crystal & symmetry & system & functional & theoretical minimum direct band gap [eV] & measured \\
\hline
InKP$_2$S$_7$ & C2 & -1.5% biaxial strain in the (010) plane & HSE06@PBE & 3.166 & - \\
ordered Ge$_{0.5}$Si$_{2.5}$N$_4$ & Pm & -1.5% biaxial strain in the (001) plane & AM05 & 4.139 & - \\
ordered Mg$_{0.5}$Zn$_{0.5}$S$_{0.5}$Se$_{0.25}$Te$_{0.25}$ & P1 & -3% biaxial strain in the (001) plane & HSE06@PBE & 2.611 & - \\
ordered Hf$_{0.5}$Zr$_{0.5}$O$_2$ & Pmn2$_1$ & - & DFT-PBEsol & 3.745 & - \\
GaBNP & R3m & on the lattice of AlBNP & HSE06@PBE & 1.793 & - \\
ordered Mg$_{0.5}$Zn$_{0.5}$O & P4/mmm & +3% biaxial strain in the (001) plane & vdW-DF-cx & 2.433 & Mg0.5Zn0.5O (alloy, P63mc): band gap 4.5 eV (film) \\
GeSiN$_2$O & Cm & -3% uniaxial strain along [100] & DFT-PBE & 3.464 & - \\
ordered BaZr$_{0.5}$Ti$_{0.5}$O$_3$ & Pmm2 & at 12 GPa & optB86b-vdW & 2.579 & - \\
Na$_2$SO & P31m & +2% biaxial strain in the (0001) plane & DFT-PBE & 1.610 & - \\
AgNO$_3$ & R3m & - & DFT-PBEsol & 2.105 & - \\
ordered Si$_{0.5}$Ge$_{0.5}$ & P3m1 & - & hybrid DFT (HSE06) & 1.478 & - \\
ordered Na$_{0.5}$Li$_{0.5}$NbO$_3$ & R3 & - & PW91 & 3.158 & - \\
Rb$_2$MgCaF$_6$ & Fm$\bar{3}$m & - & DFT-PBE & 6.767 & - \\
Al$_2$Ga$_4$P$_5$As & Cm & +2% biaxial strain in the (001) plane & DFT (r2SCAN) & 1.580 & - \\
hexagonal La$_2$O$_3$ & P$\bar{3}$m1 & +3% uniaxial strain along [11-20] & HSE06@PBE & 5.784 & La2O3 (C-form, Ia-3): optical gap 5.6 eV (film, onset of strong absorption, UV absorption edge) \\
Ga$_2$AlAs$_3$ & P3m1 & - & DFT-PBEsol & 0.715 & - \\